ordered K1.5Na0.5N2Cl (space group Cm, monoclinic) by HSE06 -> DOS within ~0.4 eV of EF 0.328 states/eV per atom, mixing enthalpy with respect to C2/m K2N2Cl and C2/m Na2N2Cl 12.93 meV atom⁻¹
NbSn3S8 (space group P-3m1, trigonal) by PBEsol -> DOS within ~0.4 eV of EF 0.298 states/eV per atom
Ti4NbVSi4 (space group P4/m, tetragonal) by WC -> DOS within ~0.4 eV of EF 0.571 states/eV per atom
NiPdAu2In8 (space group I4/mmm), on the lattice of NiPdAu2Sn8 by PBEsol -> DOS within ~0.4 eV of EF 0.401 states/eV per atom
Y6AgAu3In2 (space group I4mm, tetragonal) by PBEsol -> DOS within ~0.4 eV of EF 0.729 states/eV per atom, modulus of rigidity (Hill average) 32.60 GPa, E_Hill 86.09 GPa, largest normal-mode wavenumber at the simulation cell's Brillouin-zone center 177.3 1/cm, mixing enthalpy with respect to P4/mmm Y3Ag2In and P4/mmm Y3Au2In -2.539 meV atom⁻¹, Voigt-Reuss-Hill Poisson ratio ν_VRH 0.320
Ta2Co3Ni (space group R-3m, rhombohedral) by LDA -> DOS within ~0.4 eV of EF 1.355 states/eV per atom
Ca2Ir2Ag (space group Immm) by r2SCAN -> DOS within ~0.4 eV of EF 0.489 states/eV per atom, largest normal-mode wavenumber at the simulation cell's Brillouin-zone center 235.4 1/cm
4Hb-tantalum disulphide by MVS -> DOS within ~0.4 eV of EF 0.502 states/eV per atom
LaNi4Si (space group Cmmm) by r2SCAN -> DOS within ~0.4 eV of EF 0.586 states/eV per atom
TiTa2V3N6 (space group P3m1, trigonal), in the TiTa2Nb3N6 lattice by WC -> DOS within ~0.4 eV of EF 0.355 states/eV per atom, degree of spin polarisation around EF -9.97 %, largest atomic spin magnetic moment 0.599 μB
MnRu2Sn (space group R-3m), on the lattice of MnRu2Ga by N12 -> DOS within ~0.4 eV of EF 0.616 states/eV per atom, largest atomic spin magnetic moment 2.844 μB [lab value: unstrained MnRu2Sn (Fm-3m): ordered moment = 3.4 μB (for Mn, 15 K, neutron powder diffraction)]
WTiSe3Te (space group P3m1, trigonal), biaxially strained by -4.5% in the (0001) plane by HSE06+D3(BJ) -> DOS within ~0.4 eV of EF 0.245 states/eV per atom, E_strain 43.40 meV atom⁻¹, average in-plane stress (tensile positive) -7.882 GPa